Na₂S [P6₃/mmc, No. 194], P = 2 GPa by DFT-LDA -> hole mass (harmonic mean over directions) 0.510 m_e
In₂PSb [P3m1, No. 156] by RPBE (remark: doubtful: it includes the strain energy of another functional's geometry) -> energy of formation -0.13 eV/atom
Ba2CoMoO6 [Fm-3m] by DFT (PBE) -> density of states within about 0.2 eV of the Fermi level 0.466 states/eV per atom, spin polarisation near the Fermi level -99.97 %, largest spin moment on one atom 2.587 μB; vs lab value: ordered moment = 2 μB (for Co, 4 K, neutron diffraction)
Hf₂Au [I4/mmm, No. 139], +1.5% biaxial strain parallel to (001), zero out-of-plane strain by DFT (PBEsol) (remark: without LO-TO splitting) -> top optical phonon 160 cm-1
NbZr₃O₈ [I4/mmm, No. 139], P = 4.5 GPa by PET-OMAD-S (machine-learned potential) -> volume 10.5 Å³/atom
Ge₃Si [P-4m2, No. 115] by LAK -> energy of formation 0.03 eV/atom
InGaPBi [Cm, No. 8] by DFT (PBE) -> calculated band gap 0.00 eV
ScGa₂AlO₆ [R3, No. 146], uniaxial strain ∥ [0001]: +2.4%, transverse dimensions constant by DFT (PBEsol) -> hole mass (harmonic mean over directions) 2.089 m_e, energy relative to the unstrained cell 5.088 meV/atom, uniaxial stress, positive in tension 7.301 GPa
SrCaTi₂O₆ [I-42m, No. 121] by BLYP (remark: doubtful) -> mean electron mass 0.83 m_e
BaBF₄I [F-43m, No. 216] by LAK -> volume 19.3 Å³/atom
CdZnSn₂O₆ [R3, No. 146] by DFT (PBEsol) -> elastic constant C13 92.08 GPa, elastic constant C33 179.7 GPa, elastic constant C44 27.55 GPa, Poisson's ratio (Hill average) 0.362, longitudinal speed of sound in a polycrystal 5.470 km/s, transverse speed of sound in a polycrystal 2.542 km/s
gamma-Si3N4 [Fd-3m], at 20 GPa by DFT (PBE) -> calculated smallest direct gap 3.634 eV; vs lab value: Si3N4 (c (cubic), Fd-3m) at ambient pressure: band gap = 4.8 eV